1. InGa3Se3S (space group P3m1), +3% uniaxial strain along [1-100]: PET-MAD-S 1.6+D3(BJ) (machine-learned potential) lowest optical phonon at the zone centre (negative if imaginary) 20.10 cm⁻¹
2. NiAs-type MoN (space group P63/mmc), +2% uniaxial strain along [1-100]: PET-OMAD-S (machine-learned potential) volume 10 Å³/atom [experiment: unstrained MoN (P63mc): volume 10.01 Å³/atom (diffraction)]
3. VZr2HfN4 (space group Pmm2): GGA-PBEsol volume 11 Å³/atom
4. Ti2MoAlC2 (space group P63mc), -3% biaxial strain in the (11-20) plane: GGA-PBE calculated band gap 0.0 eV
5. wurtzite zinc selenide (space group P6_3mc): PET-OMat-S (machine-learned potential) (remark: doubtful: it includes the strain energy of another functional's geometry) formation energy -0.7 eV/atom [experiment: ZnSe (F-43m): formation enthalpy -38 kcal/mol (298 K)]
6. SnPbCSe (space group R3m): rev-vdW-DF2 volume 26 Å³/atom
7. silver arsenide (Ag3As) (space group Pm-3m): GGA-PBEsol (remark: doubtful) Poisson's ratio (Hill average) 0.381, longitudinal speed of sound in a polycrystal 3.962 km/s
8. NiVGeSi (space group Pm): GGA-PBE formation energy -0.2 eV/atom
9. Ti3Ta3Al2C4 (space group P3m1), -1% biaxial strain in the (10-10) plane: GGA-PBEsol volume 13 Å³/atom
10. ordered In0.5Al0.5P (space group P-4m2): GFN1-xTB (tight binding) (remark: without LO-TO splitting) highest zone-center phonon 368 cm-1
11. ordered Mg0.25Zn0.75O (space group P-43m), -1.5% uniaxial strain parallel to [001]: HSE calculated band gap 2.9 eV [experiment: Mg0.25Zn0.75O (alloy, wurtzite, P63mc): band gap 3.8 eV (film, 300 K, optical absorption)]
12. Sr4As2O (space group I4/mmm): GGA-PBEsol formation energy -1.6 eV/atom